First-principles data

| compound | space group | theory | volume [Å³ per atom] | measured |
|---|---|---|---|---|
| Rb2LuInF6 | Fm-3m | r²SCAN+rVV10 | 20.2 | - |
| tetragonal SbF5 (antimony pentafluoride) | I4/m, No. 87 | r2SCAN | 14.2 | - |
| Cs6S3Br7 | P2 | r²SCAN+rVV10 | 36.3 | - |
| cubic Ag3AsO4 (silver arsenate) | P-43n, No. 218 | HSE06 | 14.8 | volume 14.31 Å³/atom (diffraction) |
| orthorhombic Rb2CdGe4 (rubidium cadmium germanide) | Imm2, No. 44 | r²SCAN+rVV10 | 35.8 | - |
| cubic Li2IrAl intermetallic | Fm-3m, No. 225 | PBE | 12.7 | - |
| cubic Cs2Rb2(N3)3Cl | Pn-3, No. 201 | r2SCAN | 22.4 | - |
| tetragonal Ba4P2O | I4mm, No. 107 | r²SCAN+rVV10 | 31.3 | - |